According to r2SCAN, Y2Ni3 in Cmce has a V/N of 17 Å³/atom.
According to HSEsol, a (010) thin film of Cu2SiS3 (approximately 11 Å thick, indexed in the ordered unit cell, with Te on the outermost S sites) (remark: doubtful: this k-mesh is coarse for a metal) has an E_vac − E_F of 3.9 eV.
According to PBEsol, the (100) surface of CaZrV2O8 in I-4m2 (3.5 Å film) has an E_surf of 0.6 J/m2.
According to rVV10, monoclinic Bi5SbS4Te5 in Cm, No. 8 has a formation energy per atom of -0.3 eV atom⁻¹.
At the r2SCAN level, Fe substituting for Co (next to 8 Al) in Co4Al3Ge in Pmmm (1 in 16) (remark: doubtful) shows an energy of substitution of 0.6 eV.
According to r²SCAN+SOC, a scandium-on-molybdenum substitution in trigonal MoTaSi2C4 in P3m1, No. 156 (substituted fraction x = 1/4) has an energy of substitution of -1.3 eV.
At the rVV10 level, a 2D slab of monoclinic W3S4Te2 in Cm, No. 8 (1L) (remark: doubtful) shows an ionization energy of 4.8 eV.
At the HSE06 level, orthorhombic HgCu2SiSe2Te2 in Fmm2, No. 42 shows a theoretical lowest direct bandgap of 0.832 eV.
At the mBEEF level, a cobalt-on-gallium substitution in rhombohedral ZnGaInO4 in R3m, No. 160 (substituted fraction x = 1/4) shows a net spin magnetic moment per cell of 2 Bohr magnetons and a maximum spin magnetic moment on a single atom of 1.767 Bohr magnetons.
According to WC, the (110) tetragonal Pd5Hf3 surface in P4/mmm, No. 123 (7.2 Å thick) (remark: doubtful) has an electronic DOS in a window of about ±0.2 eV centered on the Fermi energy of 0.578 states/eV per atom.
According to LDA, a neutral vacant titanium site (next to 6 N) in trigonal MoTiCN in P-3m1, No. 164 (cell size N_atoms = 32) has an electronic DOS in a window of about ±0.4 eV centered on the Fermi energy of 0.416 states/eV per atom.
According to PBEsol, monoclinic ordered BaVNiAs1.5P0.5 in C2, No. 5 has a V/N of 20 Å³/atom.
According to PBEsol+SOC, neutral interstitial fluorine in trigonal YCaNaF6 in P3, No. 143 (cell size N_atoms = 27) has a net spin magnetic moment per cell of 1 Bohr magnetons, a maximum spin magnetic moment on a single atom of 0.550 Bohr magnetons and a magnitude of the largest atomic orbital magnetic moment of 0.010 Bohr magnetons.
According to HSE06, the (10-10) trigonal HfMnSb2 surface in P-3m1, No. 164 (6.9 Å thick) has a magnetic moment per atom of 1.1 Bohr magnetons per atom.
At the rVV10 level, trigonal PtSnSe4 in P-3m1, No. 164 shows an electronic DOS in a window of about ±0.4 eV centered on the Fermi energy of 0.208 states/eV per atom.
According to EV93, an indium-on-germanium substitution in tetragonal Zn2GeO4 in I41/amd, No. 141 (substituted fraction x = 1/4) has a theoretical largest energy gap near the Fermi level of 1.503 eV and a theoretical energy gap between occupied and unoccupied states of 0.000 eV. Experimentally, undoped Zn2GeO4 (R-3) has a band gap of 4.4 eV (powder, diffuse reflectance).